[SevenNet-l3i5+D3(BJ) (machine-learned potential)] W2MoS6 [Cm]: V/N = 17.3 Å3/atom
[r2SCAN meta-GGA] Zr2Mo3WN6 [Cm]: V/N = 10.8 Å3/atom
[DFT (PBEsol)] ordered CuGa0.5Al0.5O2 [#164]: V/N = 10.4 Å3/atom
[DFT-LDA] S2 W1 [#194]: V/N = 17.1 Å3/atom [expt.: volume = 17.68 Å³/atom (diffraction)]